Calculations on Mg₂Ge₃O₈ in P6₃mc with PBE0 yield a computed E_gap of 5.10 eV.
Calculations on PbTiO₂S in P4mm (at 20 GPa) with GGA-PBE yield a computed E_gap of 0.00 eV.
Calculations on ScSbSe₂Te in R3m with HSE yield a computed E_gap of 1.39 eV.
Calculations on YAlTaNbO₈ in P2 with PBE0@PBE yield a computed E_gap of 6.01 eV.
Calculations on Sn2GeSiO8 in R3m with HSE06@PBE yield a computed E_gap of 4.40 eV.
Calculations on NbWMo₂S₈ in P3m1 (+0.75% biaxial strain in the (0001) plane) with GFN1-xTB (tight binding) yield a computed E_gap of 0.00 eV.
With DFT-LDA, we obtain for Ni₃Ag₃Sn₂ in P4̄m2 (-3% biaxial strain in the (110) plane) a computed E_gap of 0.00 eV.
With DFT-LDA, we obtain for ZnGaAlO₄ in Imma a computed E_gap of 3.19 eV.
Calculations on RhCo3 in Cmmm (+1.6% biaxial strain in the (010) plane) with r²SCAN yield a computed E_gap of 0.00 eV.
With GGA-PBEsol, we obtain for ZrTeO₅ in Amm2 (remark: doubtful) a computed E_gap of 0.26 eV.
With DFT-LDA, we obtain for Hf₅Ga₃ in P6₃/mcm a computed E_gap of 0.00 eV.
Calculations on W₂MoSi₆ in C222 (+2% biaxial strain in the (001) plane) with HSE yield a computed E_gap of 0.31 eV.
With optB86b-vdW, we obtain for hcp Ru in P6₃/mmc a computed E_gap of 0.00 eV. In experiments on Ru (P63/mmc), the band gap is 0 eV (a metal, no gap).
With GGA-PBE, we obtain for chalcopyrite ZnGeP₂ a computed E_gap of 1.18 eV. Measurements on it find a band gap of 2.2 eV.
With HSE, we obtain for Ge₃SSeTe in P3m1 a computed E_gap of 0.65 eV.
With HSE03, we obtain for graphite (C) in P6₃/mmc a computed E_gap of 0.00 eV. In experiments on it, the band gap is 0.0 eV (graphite, 0 K).
With TASK, we obtain for ZrSiO₄ in Cmmm a computed E_gap of 2.74 eV. Experiment gives ZrSiO4 (I41/amd) a band gap of 7.1 eV (estimate from synchrotron-excited luminescence spectra).
Calculations on cubic antiperovskite Ca₃SiO with HSE yield a computed E_gap of 0.53 eV. Experimentally, Ca3SiO (Pnma) has a band gap of 0.87 eV (powder, diffuse reflectance).
Calculations on SrO in P4/nmm with HSE yield a computed E_gap of 4.93 eV. When SrO (Fm-3m) is measured, the band gap is 6.0 eV.
With HSE06@PBE, we obtain for ordered Ga₀.₈₇₅Al₀.₁₂₅As in Cm (+2% biaxial strain in the (100) plane) (remark: doubtful: the step to a band edge, which was taken from another method's bands, may not hold here) a computed E_gap of 0.00 eV.
Calculations on CaMg2Bi2 in P-3m1 (-1% uniaxial strain along [1-100]) with GGA-PBEsol yield a computed E_gap of 0.54 eV.
Calculations on ilmenite MgTiO₃ with HSE yield a computed E_gap of 5.30 eV. In experiments on it, the band gap is 3.7 eV (geikielite).
Calculations on Sc₂GeHfO₇ in Cm with MS2 yield a computed E_gap of 4.88 eV.
With HSE03, we obtain for ScCu₃Ga₂O₆ in C2/m (on the lattice of ScCu3In2O6) a computed E_gap of 1.97 eV.